DFT results

Fe₄Ni₅Zn in Pmmm, orthorhombic | r²SCAN | formation energy per atom: -0.11 eV/atom
Si₂TeSe in Pm, monoclinic, (101̄) facet | PBEsol | surface energy σ: 0.17 J m-2
LiY₂TlO in P4/mmm, tetragonal | HSE06 | MFP below which phonons contribute 50% of κ_lat at 300 K (HSE06, BTE): 15.3 nm | proportion of heat-carrying phonon scattering due to 4-phonon interactions at 300 K (Peierls-Boltzmann equation, HSE06 hybrid functional): 10.3 %
CaBeO₂ in I4̄2d, tetragonal, (110) facet | r²SCAN | ionisation energy: 4.69 eV
Y₂CSe in R3̄m, rhombohedral | HSE06 | calculated smallest direct band-gap energy E_g,dir: 0.85 eV
SbAs₂Se₆ in C2/c, monoclinic | r²SCAN | r2SCAN electron-phonon resistivity at 300 K in the lowest-resistivity direction: 124.05 μΩ cm
ZnZr₈N₄ in I4/m, tetragonal, (100) facet | r²SCAN | electron work function: 3.50 eV
Sc₂Cu₅Ga₃ in Cmc2₁, orthorhombic | r2SCAN with the coupling to phonons | Sommerfeld constant from r2SCAN with any spin-orbit coupling correction included: 7.92 mJ/(mol K²)
Bi₂InTaO₇ in Imma, orthorhombic, gap: G0W0, wavelength: 450, height: 90 | r2SCAN with the gap of G₀W₀@r2SCAN, with independent particles | largest principal refractive index at 450 nm: 2.56
CaCo₃V₄O₁₂ in Im3̄, cubic | r²SCAN (remark: the magnetic order is undecided) | highest magnetic moment on any atom: 2.42 Bohr magnetons | net magnetization: 0.42 T | modulus of the electron spin polarization P(E_F): 100 % | ferromagnetic stabilization energy relative to the lowest competing magnetic order: -8 meV per magnetic atom
Ag₃AsO₄ in P4̄3n, cubic | HSE06 | calculated smallest direct band-gap energy E_g,dir: 1.39 eV [expt.: band gap = 1.6 eV (powder)]
MgSnAsP in Cc | r²SCAN | theoretical density: 3.93 g cm⁻³ | energy relative to the most stable decomposition products: 2 meV/atom | cohesive energy (E_coh): 3.22 eV/atom
TiGeO₄ in Cmmm, orthorhombic, temperature: 300 | Boltzmann equation in the hybrid HSE06 | HSE06-BTE ⟨κ_l⟩ at 300 K: 19.04 W/m·K | lattice thermal conductivity along the least conductive direction at 300 K (BTE, HSE06): 14.19 W/m·K | κ_L anisotropy (max/min) at 300 K from the HSE06 phonon BTE: 1.89 | mean frequency-normalised phonon linewidth at 300 K from HSE06 Boltzmann transport: 2.40 % | off-diagonal share of the lattice thermal conductivity at 300 K in an HSE06 BTE calculation: 2.56 %
InGa₂AlO₆ in Pna2₁, orthorhombic | r²SCAN | calculated Kane parameter E_p for the transition across the lowest direct bandgap: 0.49 eV
Ca2BiO4 in Pbam, (111) surface | r2SCAN+rVV10 | surface energy σ: 0.86 J m-2
Cu₂GaBS₄ in I4̄, tetragonal | a model fitted to full electron-phonon transport (PBEsol, on bands fitted to HSE06's) | maximum n-type power factor (direction-averaged, from a model fitted to full matrix elements): 14 μW/(cm K²)
ZnCN₂ in I4̄2d, tetragonal, (110) facet | r2SCAN+rVV10 | ionisation energy: 6.29 eV
Cd₃BeSe₄ in P4̄3m, cubic | DD-RSH-CAM with spin-orbit coupling | calculated bandgap energy: 2.46 eV
Y₅Sn₄ in Cmce, orthorhombic | phonons alone in r2SCAN, at 300 K | r2SCAN electron mean free path at 300 K: 6.5 nm
wurtzite MgTe | r²SCAN | clamped-ion permittivity ε_∞ computed with the r2SCAN functional: 4.96
Ca₂GeSiN₄ in Pc, monoclinic | r²SCAN | B_0: 147 GPa
dehydroxylated pyrophyllite (Al2Si4O11) in P-1 | r2SCAN+D4 | cell volume per atom: 12.8 Å3/atom [expt.: volume = 13.02 Å³/atom (diffraction)]
ZnSnF4 in Cmc21 | r2SCAN+rVV10 | G: 24 GPa | elastic modulus: 61 GPa
VCr in Pm3̄m, cubic, gap: HSE06, wavelength: 248, period: 100, width: 30, height: 150 | Meep, on r2SCAN | 248 nm extinction ratio as a wire-grid polarizer: 29.3 dB | WGP transmission T (λ = 248 nm): 68 %